Computed values

When kotulskite (PdTe) (compare: mixture) is calculated with RPBE, the volume in RPBE is 22.65 Å³ per atom and the formation energy in RPBE is -0.315 eV per atom. When it is measured, the volume is 21.17 Å³/atom (diffraction) and the formation enthalpy is -39 kJ/mol (298 K). When ScCrN2 in R-3m is calculated with HSE06, the calculated band gap is 2.5 eV. We ran r2SCAN on Mn3Al2Si4 in C222 (spin polarization neglected) and found that its density is 5.21 g/cm³, its cohesive energy is 4.12 eV/atom and its states at Fermi level is 0.92 per eV per atom. When Cs2CdGe in P-6m2 is calculated with r2SCAN, the density is 3.52 g/cm³, the energy above competing phases is 141 meV/atom, the cohesive energy is 1.62 eV/atom and the states at Fermi level is 0.71 per eV per atom.